Computed values

## galena (PbS), (110)-oriented surface, film 10.4 angstroms in thickness
PBEsol results
WF: 4.25 eV
experiment: PbS (Fm-3m): work function 4.8 eV

## vacancy-ordered double perovskite Cs2WCl6, (110)-oriented surface, film 3.6 angstroms in thickness
PBEsol results
WF: 3.99 eV

## MoP (space group P-6m2), (11-20) surface, 14.6 Å film
RPBE results
WF: 4.25 eV

## L10 NiCu, (110)-oriented surface, film 7.0 angstroms in thickness
PBEsol results
WF: 4.96 eV

## SiC (space group R3m), (11-20)-oriented surface, film 7.7 angstroms in thickness
LDA results
WF: 5.09 eV
experiment: SiC (phase not stated): work function 3.5 eV (thermionic emission)

## Mo (space group Im-3m), (001) surface, 15.8 Å film
r2SCAN results
WF: 3.78 eV
experiment: work function 4.4 eV (single crystal, (001) face)

## TaS2, sheet
BLYP results
WF: 5.69 eV

## PdSeS (space group Pca2_1), (100)-oriented surface, film 11.4 angstroms in thickness
optB86b-vdW results
WF: 5.25 eV

## TaSSe, sheet
PBEsol results
WF: 4.90 eV

## GeSiC (space group Imm2), (010)-oriented surface, film 3.4 angstroms in thickness
PBEsol results
WF: 3.68 eV

## trigonal Te (space group P3_121), (0001)-oriented surface, film 9.9 angstroms in thickness
PBE results
WF: 4.32 eV
experiment: Te (P3121): work function 5 eV (photoelectric)

## Ti2CN (space group P4/mmm), (110)-oriented surface, film 8.5 angstroms in thickness
PBEsol results
WF: 3.67 eV

## HfTaSe4 (space group P2/m), two-dimensional crystal, 3-layer
vdW-DF-cx results
WF: 5.04 eV

## CuO (space group P4_2/mmc), (101)-oriented surface, film 10.1 angstroms in thickness
PBE+D3(BJ) results
WF: 5.46 eV
experiment: CuO (C2/c): work function 5.34 eV (photoelectric threshold of semiconductor, surface possibly not fully clean)

## FeCo3 (space group C2/c), (001)-oriented surface, film 8.1 angstroms in thickness
PBEsol results
WF: 5.17 eV

## AlB2-type ScB2 (space group P6/mmm), (11-20) surface, 7.8 Å film
PBEsol results
WF: 3.76 eV
experiment: work function 5 eV (single crystal, (11-20) face, synchrotron X-ray photoemission)

## L10 AuAg, (101)-oriented surface, film 14.4 angstroms in thickness
PW91 results
WF: 4.91 eV

## Ti2TaW3 (space group P3m1), (11-20)-oriented surface, film 9.0 angstroms in thickness
LDA results
WF: 4.45 eV

## ZrTa (space group Cmmm), (010) surface, 9.5 Å film
r2SCAN+D3(BJ)-ATM+SOC results
WF: 3.99 eV

## TiVSi4 (space group F222), (110) surface, 8.1 Å film
PBE results
WF: 4.13 eV

## CeIr2Si2 (space group I4/mmm), (100) surface, 8.1 Å film
PBEsol results
WF: 4.33 eV

## MoTe2 (space group P2_1/m), two-dimensional crystal, 2-layer
PBE+D3(BJ) results
WF: 4.44 eV
experiment: MoTe2 (1T' (monoclinic), P21/m): work function 4.5 eV (film, UPS)

## TaWGe2Si2, thin (100)-oriented layer, thickness: approx. 8 Å, indexing: ordered cell
r2SCAN results
WF: 4.43 eV

## AlCu (space group R-3m), (11-20)-oriented surface, film 7.0 angstroms in thickness
LDA results
WF: 4.66 eV

## CoAgAl2, (110) film, about 8 Å thick (on the ordered crystal's own axes), with In for the outermost Al
PBEsol results
WF: 4.43 eV

## SnPbGe2 (space group Pmn2_1), (100)-oriented surface, film 6.6 angstroms in thickness
PBEsol results
WF: 4.69 eV

## Sn2SSe2Te (space group Pm), sheet, 2 layers
LDA results
remark: doubtful
WF: 5.73 eV

## Pd (space group Fm-3m), (111) surface, 17.9 Å film
revPBE results
WF: 4.98 eV
experiment: work function 5.67 eV ((111) face, from a review of measurements)

## VSnSe4 (space group P2/m), sheet, 2 layers
LDA results
WF: 5.74 eV

## CdGeP2 (space group R3m), (11-20) surface, 6.0 Å film
LDA results
WF: 5.32 eV

## HfZr2N3 (space group I4/mmm), (001)-oriented surface, film 20.4 angstroms in thickness
PBE results
WF: 2.07 eV

## WMoGe2, thin (10-10)-oriented layer, approximately 8 Å thick
PBE results
WF: 4.22 eV